Calculated properties

HgMo3S6 (P6322)
functional: hybrid DFT (HSE06)
calculated band gap E_g: 1.26 eV

tetraindium tritelluride (R-3m)
functional: vdW-DF-cx
calculated band gap E_g: 0.00 eV
lab value: In4Te3 (Pnnm): band gap = 0.46 eV

Fe3Ga2Te3 (P-3m1)
functional: DFT (r2SCAN)
calculated band gap E_g: 0.00 eV

KNaNb2O4F4 (Pnma)
functional: r2SCANh
calculated band gap E_g: 3.97 eV